{"compound": "Al2 Bi1 O6 Y1", "space_group": "I-42m", "method": "MACE-MPA-0+D3(BJ) (machine-learned potential)", "ΔHf [eV/atom]": -2.92}
{"compound": "Bi1 Cu4 In1", "space_group": "P-6m2", "method": "DFT (PBE)", "ΔHf [eV/atom]": 0.22}
{"compound": "Hf1 Ni1 Si2", "space_group": "P4/mmm", "method": "WC", "ΔHf [eV/atom]": -0.49}
{"compound": "TiVCN", "space_group": "P4/mmm", "method": "PET-MAD-S 1.6 (machine-learned potential)", "ΔHf [eV/atom]": -1.24}
{"compound": "Te8 W1 Zr1", "space_group": "P422", "method": "revPBE", "remark": "doubtful: it includes the strain energy of another functional's geometry", "ΔHf [eV/atom]": -0.18}
{"compound": "Ga1 N4 Sc2 Y1", "space_group": "C2/m", "method": "DFT (PBEsol)", "ΔHf [eV/atom]": -1.44}
{"compound": "MoSSe", "system": "sheet", "method": "MACE-MPA-0 (machine-learned potential)", "ΔHf [eV/atom]": -0.77}
{"compound": "C5 Ge1 Si4 Ta2", "space_group": "P3m1", "method": "rev-vdW-DF2", "ΔHf [eV/atom]": 0.00}
{"compound": "ordered Ge0.1Si0.9", "space_group": "I-4m2", "method": "MACE-MPA-0 (machine-learned potential)", "ΔHf [eV/atom]": 0.01}
{"compound": "Cu1 Ni5 Se6", "space_group": "R-3", "method": "DFT-LDA", "ΔHf [eV/atom]": -0.23}
{"compound": "Al1 F7 Mn1 Na2", "space_group": "Imma", "method": "PBE+U", "ΔHf [eV/atom]": -3.34}
{"compound": "ZrTiS4", "space_group": "R-3m", "method": "AM05", "remark": "doubtful: it includes the strain energy of another functional's geometry", "ΔHf [eV/atom]": -1.06}
{"compound": "Cu1 O2 Sn1", "space_group": "P4mm", "method": "PBE+D3(BJ)", "ΔHf [eV/atom]": -0.82}
{"compound": "Nb2VN3", "space_group": "Pmn21", "method": "PET-OMat-S (machine-learned potential)", "ΔHf [eV/atom]": -1.12}
{"compound": "O7 Ta2 Zn2", "space_group": "Fd-3m", "method": "DFT (PBE)", "ΔHf [eV/atom]": -2.17}
{"compound": "Sr2TiHfO6", "space_group": "P4/mmm", "method": "MACE-MPA-0 (machine-learned potential)", "ΔHf [eV/atom]": -3.39}
{"compound": "ordered Sb0.5As2.5Ga2", "space_group": "I-4", "method": "r2SCAN meta-GGA", "ΔHf [eV/atom]": -0.21}
{"compound": "Nb1 Se4 V1", "space_group": "P21/c", "method": "r2SCAN meta-GGA", "ΔHf [eV/atom]": -0.81}
{"compound": "ordered Zr0.25Ti0.75Si2", "space_group": "Pmm2", "method": "DFT (PBE)", "remark": "doubtful: it includes the strain energy of another functional's geometry", "ΔHf [eV/atom]": -0.57}
{"compound": "Ho1 Os2 Sn2", "space_group": "I4/mmm", "method": "r2SCAN+rVV10", "remark": "doubtful: it includes the strain energy of another functional's geometry", "ΔHf [eV/atom]": 0.02}
{"compound": "cubic SrZrO3", "method": "r2SCAN+rVV10", "remark": "doubtful: it includes the strain energy of another functional's geometry", "ΔHf [eV/atom]": -3.65, "observed": "SrZrO3 (orthorhombic perovskite, Pnma): formation enthalpy -1768 kJ/mol, or -3.664 eV/atom (powder, 298.15 K, emf third-law analysis combined with binary oxide data)"}
{"compound": "Ge1 Ni2 Si1 Yb1", "space_group": "I4mm", "method": "PET-OMat-S (machine-learned potential)", "ΔHf [eV/atom]": -0.74}
{"compound": "MgY2CrO6", "space_group": "P21/c", "method": "PBE+U", "ΔHf [eV/atom]": -3.26}
{"compound": "WMoS6", "space_group": "P4/mmm", "method": "BLYP", "remark": "doubtful: it includes the strain energy of another functional's geometry", "ΔHf [eV/atom]": -0.13}